DFT results

Task: estimate the HISS result for layered perovskite Sr2TiO4.
Answer: calculated widest gap near the Fermi level 4.274 eV and calculated gap between filled and empty levels 4.274 eV
Measurements on it find a band gap of 3.52 eV (powder, 295 K, diffuse reflectance).

Task: estimate the optB86b-vdW result for a fluorine atom occupying an oxygen lattice site (3-fold site) in MgRh2BiO6 (#146) (1 out of 24).
Answer: density of states within about 0.4 eV of the Fermi level 0.304 states/eV per atom

Q: What does DFT (r2SCAN) give for the Pb2CGe(11-20) surface (#160) (4.0 Å thin film)?
A: The ionization energy is 4.6 eV.

Task: estimate the DFT (r2SCAN) result for the W2MoVO8(100) surface (#35) (10.2 Å thin film) (remark: doubtful).
Answer: net magnetic moment 0.1 μB/atom